Computed values

With DFT (PBEsol), we obtain for a (001) film of SrH2 (about 14 Å thick, with Br for the outermost H) a calculated band gap of 3.08 eV. With DFT (PBE), we obtain for a (010) slab of ordered Hf0.5Ti0.5C in Pmmn, #59 (6.8 Å film) a mean distance to the nearest neighbour of 2.192 Å, a distance between the film's outermost nuclei of 4.557 Å and a shortest distance between two atoms of 2.107 Å. With r2SCAN meta-GGA, we obtain for a (001) slab of MoSi2-type Hf2Cu (22.3 Å film) a calculated band gap of 0.00 eV. Calculations on S incorporated on the I sublattice (S_I) (site 2 of 3) in a sheet of ordered MgI0.75Br1.25 (11.1% S) with r²SCAN+rVV10 yield a net spin moment of the cell of 1 μB and a largest spin moment on one atom of 0.435 μB. With HSE06@PBE, we obtain for HfNF in P-1, #2 a calculated band gap of 4.19 eV. With HSE06 hybrid DFT, we obtain for the (11-20) surface of CdBe4S3Se2 in R3m (3.6 Å film) a calculated band gap of 4.25 eV. With r2SCAN meta-GGA, we obtain for a (110) slab of zinc-blende AlAs in F-43m, #216 (18.1 Å film) an electron affinity of 4.29 eV. When AlAs (F-43m) is measured, the electron affinity is 3.5 eV (300 K). Calculations on a (0001) slab of α-Ti in P63/mmc, #194 (9.2 Å film) with DFT (PBE) yield a work function of 4.40 eV. When it is measured, the work function is 4.45 eV (hcp, (0001) face). Calculations on TiCoSi (titanium cobalt silicide) in Pnma, #62 with SevenNet-l3i5 (machine-learned potential) yield a volume of 12.9 Å³/atom. With SevenNet-l3i5 (machine-learned potential), we obtain for Tl incorporated on the Cd sublattice (Tl_Cd) in chalcopyrite CdGeP2 (1 in 8) a substitution energy of 0.71 eV. With r2SCAN meta-GGA, we obtain for the neutral Al vacancy (V_Al) (site 2 of 2) in ordered In0.5AlGa0.5O3 in R3, #146 (40-atom cell) a mean outward shift of the defect site's first shell of neighbours of 0.204 Å and a largest shift of a host atom of 0.444 Å. With r²SCAN+D3(BJ), we obtain for Al3Ga3As4Sb2 in Cm, #8 a calculated band gap of 1.05 eV. Calculations on a thin (0001)-oriented layer of Rh-Pd compound RhPd2 (about 14 Å thick ({111} on the underlying cubic axes), with Ni for the outermost Pd) with DFT (PBE) yield a work function of 4.62 eV. With DFT (PBE), we obtain for the neutral Ge vacancy (V_Ge) (site 1 of 4) in Sn3Si4Ge7 in I-4m2, #119 (28-atom cell) a calculated gap between filled and empty levels of 0.000 eV. With MACE-MPA-0 (machine-learned potential), we obtain for Tl9Sb2AsS9 in P3m1, #156 a bulk modulus of 12 GPa. Calculations on a (110) slab of chalcopyrite CuGaSe2 (4.0 Å film) with DFT (PBEsol) yield an ionization energy of 5.61 eV. Calculations on In substituting for Ge in W2MoGeSi5 in P1 (1 in 4) with MACE-MPA-0 (machine-learned potential) yield a substitution energy of 2.00 eV. With DFT (PBE), we obtain for a 2D form of orthorhombic SnSe in Pnma, #62 (1 layer) (remark: doubtful: it includes the strain energy of another functional's geometry) a formation energy of -0.38 eV/atom. With PBE0@PBE, we obtain for a thin (0001)-oriented layer of Ge3N4 (about 8 Å thick, with As for the outermost N) an ionization energy of 6.74 eV. Calculations on Nb substituting for Hf in Hf2Au in I4/mmm (10% Nb) with DFT (PBE) yield a density of states within about 0.4 eV of the Fermi level of 0.590 states/eV per atom. Calculations on hexagonal GaP with HSE06@PBE yield a calculated band gap of 2.14 eV. In the lab, GaP (wurtzite, P63mc) shows a band gap of 2.13 eV (nanostructure, 4 K). With r2SCAN meta-GGA, we obtain for ZrTi2NbB8 (zirconium titanium niobium boride) in Cmmm, #65 a density of 5.535 g/cm³, a mean distance to the nearest neighbour of 1.976 Å, a lattice constant a of 6.170 Å, a lattice constant b of 10.68 Å, a lattice constant c of 3.336 Å and a mean distance from Nb to its 12 nearest neighbours of 2.445 Å. With DFT (PBEsol), we obtain for neutral antisite Ga on the Hf sublattice (Ga_Hf) in Hf-Ti-Ga compound Hf3Ti2Ga3 in P63/mcm, #193 (32-atom cell, from the pure elements) a formation energy of 0.78 eV. With PET-OMat-S (machine-learned potential), we obtain for ordered Cd0.5Hg0.5S0.5Te0.5 in R3m, #160 a formation energy of -0.28 eV/atom.